Computed values

Compound & Symmetry & System & Method & Remark & Conduction-band effective mass [m_e] & observed \\
\hline
InScO$_{3}$ & Cm & on the lattice of InGaO3 & mBJ & - & 0.51 & - \\
double perovskite Cs2CuBiCl6 & Fm-3m & at 8 GPa & optB88-vdW & - & 0.38 & - \\
ordered InP$_{0.75}$As$_{0.25}$ & P3m1 & - & r2SCAN+rVV10 & - & 0.06 & - \\
Pb$_{2}$SnO$_{4}$ & P4$_{2}$/mbc & at 6 GPa & DFT (PBE) & - & 0.75 & - \\
KLiNb$_{2}$O$_{6}$ & R3m & R3m order with 70% unlike pairs & r2SCAN meta-GGA & - & 2.98 & - \\
HfTi2SiO8 & Pmmm & at 2.5 GPa & LAK & - & 1.08 & - \\
SbBN2 & R3 & - & r2SCAN+D4 & - & 1.75 & - \\
BeHgZn2S4 & P3m1 & - & DFT (PBE) & - & 0.17 & - \\
ordered Mg$_{0.5}$Hg$_{0.5}$S & P$\bar{4}$m2 & on the lattice of CdHgS2 & r2SCAN meta-GGA & - & 0.17 & - \\
InAl2P3 & P3m1 & -3.6% biaxial strain in the (0001) plane & WC & - & 0.32 & - \\
Ga$_{2}$AlAsSb$_{2}$ & P3m1 & - & r2SCAN meta-GGA & - & 0.09 & - \\
cubic SrTiO3 & Pm-3m & at 10 GPa & DFT (PBEsol) & - & 0.51 & SrTiO3 (Pm-3m): electron mass = 1.5 mₑ (a cyclotron mass, at a low temperature, by quantum oscillations, on electron-doped single crystals) \\
CrOF & - & nanosheet & r2SCAN meta-GGA & - & 0.99 & - \\
ordered Mg$_{0.75}$Zn$_{0.25}$O & Pm$\bar{3}$m & -4.5% uniaxial strain along [111] & DFT-LDA & - & 0.27 & - \\
SnSSe & - & nanosheet & DFT (PBE) & - & 0.35 & - \\
orthorhombic La$_{2}$Ti$_{2}$O$_{7}$ & Cmc2$_{1}$ & -1.2% uniaxial strain along [010] & DFT (PBEsol) & - & 1.40 & - \\
SnWO$_{5}$ & I4mm & - & DFT (PBE) & doubtful & 1.42 & - \\
LuGa$_{2}$AlS$_{6}$ & R3 & +4.5% biaxial strain in the (0001) plane, other dimensions held & DFT (PBEsol) & - & 0.15 & - \\
InGa$_{2}$Al$_{2}$As$_{5}$ & Cm & +2% uniaxial strain along [010] & DFT (PBE) & - & 0.04 & - \\
ScGe$_{2}$TaO$_{6}$ & Pmm2 & - & r2SCAN+rVV10 & - & 0.44 & - \\
BaAl$_{2}$HfO$_{6}$ & I$\bar{4}$2m & - & optB86b-vdW & - & 1.69 & - \\
zinc blende AlP & - & +1.6% biaxial strain in the (001) plane & DFT-LDA & - & 0.34 & - \\
WMo3Te8 & Pmm2 & +1.6% biaxial strain in the (010) plane, other dimensions held & rev-vdW-DF2 & doubtful & 0.55 & - \\
3C-SiC & F-43m & +1.2% shear strain between [001] and [110] & DFT (PBEsol) & doubtful & 0.29 & unstrained SiC (cubic, F-43m): electron mass = 0.345 m_e (average mass at X valley) \\